{"formula": "monoclinic Mo2WHfN4", "sg": "No. 10", "case": "+3% [010]/[100] shear strain", "xc": "DFT (PBE)", "mean nearest-neighbour distance [Å]": 2.197, "minimum first-shell coordination distance d_min of W [Å]": 2.188, "longest W bond length in the first coordination shell [Å]": 2.193}
{"formula": "tetragonal Ga2InN3", "sg": "No. 119", "xc": "GFN1-xTB (tight binding)", "remark": "without LO-TO splitting", "highest optical phonon frequency at Γ [cm^-1]": 472}
{"formula": "zinc-blende GaAs", "sg": "No. 216", "case": "under uniaxial strain of -0.8% in the [110] direction", "xc": "PBE+D3(BJ)", "remark": "without LO-TO splitting", "highest optical phonon frequency at Γ [cm^-1]": 271, "measured": "unstrained GaAs (F-43m): highest zone-centre phonon = 267.5 cm⁻¹ (zone-centre TO phonon)"}
{"formula": "monoclinic CsH2PO4", "sg": "No. 4", "case": "(001)-plane biaxial strain: -2.4%", "xc": "PBE+D3(BJ)", "V/N [Å³ per atom]": 14, "measured": "unstrained CsH2PO4 (P21): volume = 14.64 Å³/atom (diffraction)"}